Computed values

Sr2TeSe (P4/mmm) by WC -> bulk modulus 40 GPa
zinc tin oxide ZnSnO3 (C2/m, monoclinic) by PBEsol -> bulk modulus 122 GPa
Si6GeC3Sn2 (P1) by PBEsol -> bulk modulus 85 GPa
ordered In0.8Ga0.2Te (R-3m, rhombohedral) by PW91 -> bulk modulus 40 GPa
ordered PbZr0.5Ti0.5O3 (P4/mmm, tetragonal) by r2SCAN -> bulk modulus 183 GPa [measured: PbZr0.5Ti0.5O3 (alloy): bulk modulus 76 GPa (ceramic, sample possibly porous)]
ordered Al0.5In0.5Sb0.875As0.125 (Fmm2, orthorhombic) by PET-OMAD-S (machine-learned potential) -> bulk modulus 47 GPa
Cu2WS2Se2 (P2) by PBE+D3(BJ) -> bulk modulus 29 GPa
gold gallium telluride AuGaTe2 (P3m1, trigonal) by PET-MAD-S 1.6 (machine-learned potential) -> bulk modulus 50 GPa
TiTaSiGe (Pmn2_1, orthorhombic) by PET-OMat-S (machine-learned potential) -> bulk modulus 140 GPa
scandium copper aluminum oxide ScCu2AlO4 (C2/m, monoclinic) by PBEsol -> bulk modulus 161 GPa
ordered Sc0.625Al0.375N (Cmm2, orthorhombic) by PET-MAD-S 1.6+D3(BJ) (machine-learned potential) -> bulk modulus 220 GPa
indium aluminum gallium nitride In9Al2GaN12 (P31m, trigonal) by GFN1-xTB (tight binding) -> bulk modulus 81 GPa
ordered Sn0.5Ge0.5PbSeS (Pm, monoclinic) by SevenNet-0 (machine-learned potential) -> bulk modulus 31 GPa
ordered Hf0.5Zr0.5N (P3m1, trigonal) by PET-OMAD-S (machine-learned potential) -> bulk modulus 254 GPa
sodium zirconium tin selenide Na4ZrSnSe6 (P1, triclinic) by MACE-MPA-0 (machine-learned potential) -> bulk modulus 21 GPa
NaGeSiN3 (Cm, monoclinic) by PET-OMAD-S (machine-learned potential) -> bulk modulus 164 GPa
cobalt nickel boride CoNiB (Ima2, orthorhombic) by SevenNet-l3i5 (machine-learned potential) -> bulk modulus 258 GPa
yttrium aluminum arsenide Y2Al3As2 (C2/m, monoclinic) by PET-MAD-S 1.6 (machine-learned potential) -> bulk modulus 76 GPa
yttrium scandium nitride YSc4N5 (C2/m, monoclinic) by PBEsol -> bulk modulus 203 GPa
ordered Cd0.5Zn0.5S0.75Te0.125Se0.125 (Fmm2, orthorhombic) by PET-OMat-S (machine-learned potential) -> bulk modulus 55 GPa
HfSiN2O (Cc, monoclinic) by MACE-MPA-0 (machine-learned potential) -> bulk modulus 122 GPa
magnesium cadmium zinc telluride MgCdZnTe3 (P3m1, trigonal) by PBE -> bulk modulus 37 GPa
AlIn3Ga4As8 (P3m1) by PET-MAD-S 1.6 (machine-learned potential) -> bulk modulus 60 GPa
c-BAs by LDA -> bulk modulus 143 GPa [measured: bulk modulus 148 GPa (zinc blende)]
ZnGeN2 (R3m) by PBE -> bulk modulus 145 GPa
rock-salt ScN by PBE -> bulk modulus 199 GPa [measured: bulk modulus 221 GPa (powder, synchrotron XRD in a diamond anvil cell to 53.9 GPa)]
Ca4CTeI2 (C2/m, monoclinic) by SevenNet-l3i5 (machine-learned potential) -> bulk modulus 22 GPa
ordered PbMo0.5W0.5O4 (I-4, tetragonal) by PBEsol -> bulk modulus 75 GPa
Mg3Cd4 intermetallic (C2/m, monoclinic) by PET-OMat-S (machine-learned potential) -> bulk modulus 41 GPa
strontium zirconium tin oxide Sr2ZrSnO6 (Fm-3m, cubic) by rigid-ion Morse (force field) -> bulk modulus 167 GPa
Sc2CuAg intermetallic (Fm-3m, cubic) by PBE -> bulk modulus 86 GPa
cobalt gold antimonide CoAuSb4 (P2/m, monoclinic) by PBEsol -> bulk modulus 97 GPa